First-principles data

- FeOCl in Pmmn: HSE06+D3, Reuss's bound, as under hydrostatic pressure bulk modulus B0 27 GPa; vs lab value: bulk modulus 45 GPa (FeOCl type, 6 K, XRD equation of state)
- corundum-type Ti2O3: LDA bulk modulus B0 251 GPa; vs lab value: bulk modulus 206.44 GPa (α-Al2O3 type, 296 K, isothermal, Hill average of single-crystal constants, ultrasonic pulse)
- Ti3SiC2 in P63/mmc: HSE06 bulk modulus B0 205 GPa; vs lab value: bulk modulus 185.6 GPa
- YB6 in Pm-3m: revTPSS bulk modulus B0 177 GPa; vs lab value: bulk modulus 165.9 GPa (cubic CaB6-type, 300 K, synchrotron X-ray diffraction in diamond anvil cell)
- γ'-MoC in P63/mmc: HSEsol bulk modulus B0 392 GPa
- CaGeO3 perovskite in Pnma: PBEsol, Reuss's bound at 300 K, on the crystal relaxed again in that bulk modulus B0 174 GPa; vs lab value: bulk modulus 198 GPa (orthorhombic GdFeO3-type perovskite, ceramic, ultrasonic measurement)
- scheelite-type PbWO4 in I41/a: HSE06 bulk modulus B0 70 GPa; vs lab value: bulk modulus 64 GPa (single crystal, high-pressure single-crystal X-ray diffraction)
- rock-salt EuO: HSEsol bulk modulus B0 102 GPa; vs lab value: bulk modulus 97 GPa (halite, isothermal)